1. Cs$_{5}$Li$_{3}$Al$_{6}$TiF$_{30}$ (space group Cm): G₀W₀@r2SCAN min. E$_{g}$^dir (G0W0, r2SCAN start) 9.93 eV, difference between the direct and fundamental band gaps (G0W0 from r2SCAN) 0.00 eV
2. NaNO$_{3}$ (sodium nitrate) (space group P4$_{3}$32): G₀W₀@r2SCAN min. E$_{g}$^dir (G0W0, r2SCAN start) 9.60 eV, difference between the direct and fundamental band gaps (G0W0 from r2SCAN) 0.00 eV
3. K4CdP2 (space group R-3m), start: r²SCAN: G₀W₀@r2SCAN min. E$_{g}$^dir (G0W0, r2SCAN start) 2.01 eV, difference between the direct and fundamental band gaps (G0W0 from r2SCAN) 0.10 eV
4. CsIO$_{3}$ (cesium iodate) (space group R3m), start: r²SCAN: G₀W₀@r2SCAN min. E$_{g}$^dir (G0W0, r2SCAN start) 5.62 eV, difference between the direct and fundamental band gaps (G0W0 from r2SCAN) 0.00 eV; vs lab value: band gap 4.2 eV (powder)
5. NaTi$_{2}$Ge$_{2}$NOF$_{18}$ (space group P1): G₀W₀@r2SCAN min. E$_{g}$^dir (G0W0, r2SCAN start) 7.70 eV, difference between the direct and fundamental band gaps (G0W0 from r2SCAN) 0.02 eV
6. Al7O2F17 (space group C2), start: r²SCAN: G₀W₀@r2SCAN min. E$_{g}$^dir (G0W0, r2SCAN start) 10.77 eV, difference between the direct and fundamental band gaps (G0W0 from r2SCAN) 0.00 eV
7. Cs$_{3}$RbPb$_{2}$Sn$_{2}$ (space group C2), start: r²SCAN: G₀W₀@r2SCAN min. E$_{g}$^dir (G0W0, r2SCAN start) 1.72 eV, difference between the direct and fundamental band gaps (G0W0 from r2SCAN) 0.19 eV
8. KSiNH$_{4}$F$_{14}$ (space group P1): G₀W₀@r2SCAN min. E$_{g}$^dir (G0W0, r2SCAN start) 10.86 eV, difference between the direct and fundamental band gaps (G0W0 from r2SCAN) 0.03 eV
9. Sr$_{3}$Al$_{3}$N$_{5}$ (space group P$\bar{1}$): G₀W₀@r2SCAN min. E$_{g}$^dir (G0W0, r2SCAN start) 3.97 eV, difference between the direct and fundamental band gaps (G0W0 from r2SCAN) 0.19 eV
10. Cs$_{4}$Pb$_{8}$Sn (space group I4mm), start: r²SCAN: G₀W₀@r2SCAN min. E$_{g}$^dir (G0W0, r2SCAN start) 1.72 eV, difference between the direct and fundamental band gaps (G0W0 from r2SCAN) 0.40 eV
11. Rb2K3Ag4TbCu4F32 (space group P4), start: r²SCAN: G₀W₀@r2SCAN (remark: 4f levels left out) min. E$_{g}$^dir (G0W0, r2SCAN start) 5.30 eV, difference between the direct and fundamental band gaps (G0W0 from r2SCAN) 0.00 eV
12. CsK2LiGe2Si2 (space group Pnma), start: r²SCAN: G₀W₀@r2SCAN min. E$_{g}$^dir (G0W0, r2SCAN start) 2.39 eV, difference between the direct and fundamental band gaps (G0W0 from r2SCAN) 0.00 eV
13. CuSi$_{2}$N$_{3}$ (space group Cmc2$_{1}$): G₀W₀@r2SCAN min. E$_{g}$^dir (G0W0, r2SCAN start) 3.17 eV, difference between the direct and fundamental band gaps (G0W0 from r2SCAN) 0.20 eV
14. ScInF6 (space group R-3): G₀W₀@r2SCAN min. E$_{g}$^dir (G0W0, r2SCAN start) 10.52 eV, difference between the direct and fundamental band gaps (G0W0 from r2SCAN) 0.00 eV
15. TiGeF$_{6}$ (space group R3): G₀W₀@r2SCAN min. E$_{g}$^dir (G0W0, r2SCAN start) 7.48 eV, difference between the direct and fundamental band gaps (G0W0 from r2SCAN) 0.08 eV
16. Ba4Sb2O9 (space group C2/c), start: r²SCAN: G₀W₀@r2SCAN min. E$_{g}$^dir (G0W0, r2SCAN start) 3.34 eV, difference between the direct and fundamental band gaps (G0W0 from r2SCAN) 0.02 eV
17. BaY2Te4 (space group Pnma), start: r²SCAN: G₀W₀@r2SCAN min. E$_{g}$^dir (G0W0, r2SCAN start) 1.97 eV, difference between the direct and fundamental band gaps (G0W0 from r2SCAN) 0.00 eV
18. rutile GeO2 (space group P42/mnm): G₀W₀@r2SCAN min. E$_{g}$^dir (G0W0, r2SCAN start) 4.50 eV, difference between the direct and fundamental band gaps (G0W0 from r2SCAN) 0.00 eV; vs lab value: optical gap 5.35 eV (rutile, direct-allowed transition)
19. Ba2(VO)3(PF6)F12 (space group R32), start: r²SCAN: G₀W₀@r2SCAN min. E$_{g}$^dir (G0W0, r2SCAN start) 8.78 eV, difference between the direct and fundamental band gaps (G0W0 from r2SCAN) 0.00 eV
20. β-strontium cyanamide: G₀W₀@r2SCAN min. E$_{g}$^dir (G0W0, r2SCAN start) 6.48 eV, difference between the direct and fundamental band gaps (G0W0 from r2SCAN) 0.97 eV
21. Cs$_{3}$RbPb$_{2}$SnSi (space group Cc), start: r²SCAN: G₀W₀@r2SCAN min. E$_{g}$^dir (G0W0, r2SCAN start) 1.72 eV, difference between the direct and fundamental band gaps (G0W0 from r2SCAN) 0.10 eV
22. Li$_{4}$ZrO$_{3}$(O$_{2}$) (space group C2/m), start: r²SCAN: G₀W₀@r2SCAN min. E$_{g}$^dir (G0W0, r2SCAN start) 6.35 eV, difference between the direct and fundamental band gaps (G0W0 from r2SCAN) 0.29 eV
23. Na$_{3}$Si$_{3}$N$_{5}$ (space group Cm): G₀W₀@r2SCAN min. E$_{g}$^dir (G0W0, r2SCAN start) 4.95 eV, difference between the direct and fundamental band gaps (G0W0 from r2SCAN) 0.38 eV
24. Cu2RhIrRe2S8 (space group I-42m), start: r²SCAN: G₀W₀@r2SCAN min. E$_{g}$^dir (G0W0, r2SCAN start) 0.97 eV, difference between the direct and fundamental band gaps (G0W0 from r2SCAN) 0.12 eV
25. monoclinic Nd$_{4}$Al$_{2}$O$_{9}$: G₀W₀@r2SCAN (remark: 4f levels left out) min. E$_{g}$^dir (G0W0, r2SCAN start) 6.26 eV, difference between the direct and fundamental band gaps (G0W0 from r2SCAN) 0.00 eV
26. HoOBr (holmium oxybromide) (space group P4/nmm), start: r²SCAN: G₀W₀@r2SCAN (remark: 4f levels left out) min. E$_{g}$^dir (G0W0, r2SCAN start) 6.73 eV, difference between the direct and fundamental band gaps (G0W0 from r2SCAN) 0.00 eV
27. NaLiLu$_{2}$(NO$_{3}$)$_{8}$ (space group P1): G₀W₀@r2SCAN min. E$_{g}$^dir (G0W0, r2SCAN start) 7.45 eV, difference between the direct and fundamental band gaps (G0W0 from r2SCAN) 0.00 eV
28. (H$_{3}$O)$_{2}$KV$_{3}$(HF)$_{6}$F$_{18}$ (space group R$\bar{3}$), start: r²SCAN: G₀W₀@r2SCAN min. E$_{g}$^dir (G0W0, r2SCAN start) 7.51 eV, difference between the direct and fundamental band gaps (G0W0 from r2SCAN) 0.00 eV
29. VPO$_{5}$ (vanadyl phosphate) (space group P2$_{1}$/m), start: r²SCAN: G₀W₀@r2SCAN min. E$_{g}$^dir (G0W0, r2SCAN start) 3.03 eV, difference between the direct and fundamental band gaps (G0W0 from r2SCAN) 0.02 eV
30. CsTaS4 (space group Cc): G₀W₀@r2SCAN min. E$_{g}$^dir (G0W0, r2SCAN start) 2.52 eV, difference between the direct and fundamental band gaps (G0W0 from r2SCAN) 0.00 eV
31. K5TbCu8F32 (space group P422), start: r²SCAN: G₀W₀@r2SCAN (remark: 4f levels left out) min. E$_{g}$^dir (G0W0, r2SCAN start) 5.57 eV, difference between the direct and fundamental band gaps (G0W0 from r2SCAN) 0.00 eV
32. beta-boron oxide: G₀W₀@r2SCAN min. E$_{g}$^dir (G0W0, r2SCAN start) 12.36 eV, difference between the direct and fundamental band gaps (G0W0 from r2SCAN) 0.27 eV